Computed values

Calculations on the (1 0 0) surface plane of tetragonal LaAlO3 (lanthanum aluminium oxide) (space group I4/mcm, #140) (10.8 Å thick) with LAK yield a calculated lowest direct bandgap of 4.300 eV. Experimentally, bulk LaAlO3 (R-3c) has a band gap of 5.6 eV (single crystal, optical measurement).